First-principles data

HSE06+D3(BJ) predicts that the Al_Ta defect in rhombohedral tantalum disulfide in R-3m (1-in-8 replacement) has a density of states within about 0.4 eV of the Fermi energy of 0.309 states/eV per atom.
r²SCAN-L predicts that cubic Cu3AsS4 in P-43m has a density of states within about 0.4 eV of the Fermi energy of 0.397 states/eV per atom.
r²SCAN gives Pd3Se in P1 a density of states within about 0.4 eV of the Fermi energy of 0.456 states/eV per atom.
r²SCAN+SOC gives Br substituting for Se (6-fold site) in Ba3MgY3Se8 in R-3m (1 in 16) a density of states within about 0.4 eV of the Fermi energy of 0.245 states/eV per atom.
BEEF-vdW gives tetragonal UPTe in I4/mmm a density of states within about 0.4 eV of the Fermi energy of 1.700 states/eV per atom, a spin polarisation of the electronic states near the Fermi level of 73.57 % and a max. atomic spin moment ms of 1.768 μB. When it is measured, the ordered moment is 1.44 μB (for U, at liquid helium temperature, by neutron diffraction).
optPBE-vdW gives monoclinic ScIrO4 in P2_1/c a density of states within about 0.4 eV of the Fermi energy of 0.591 states/eV per atom.
vdW-DF-cx gives the Pd_Au defect in cubic Mg2AuAg in Fm-3m (1-in-16 replacement) (remark: doubtful) a density of states within about 0.4 eV of the Fermi energy of 0.264 states/eV per atom.
r²SCAN+SOC gives tetragonal MgHf2In in P4/mmm a density of states within about 0.4 eV of the Fermi energy of 0.761 states/eV per atom.
DFT-LDA gives orthorhombic divanadium phosphide in Pnma a density of states within about 0.4 eV of the Fermi energy of 0.843 states/eV per atom.
GGA-PBEsol gives MoFeIr6 in P4/mmm (remark: not the ground state) a density of states within about 0.4 eV of the Fermi energy of 0.873 states/eV per atom, a spin polarisation of the electronic states near the Fermi level of 0.73 % and a max. atomic spin moment ms of 2.790 μB.
GGA-PBEsol gives the neutral O_i defect in rhombohedral Pd3AuP8 in R-3 (24 atoms per supercell) a density of states within about 0.4 eV of the Fermi energy of 0.320 states/eV per atom.
GGA-PBEsol gives hexagonal Cu12AlSn3 in P-6m2 a density of states within about 0.4 eV of the Fermi energy of 0.295 states/eV per atom.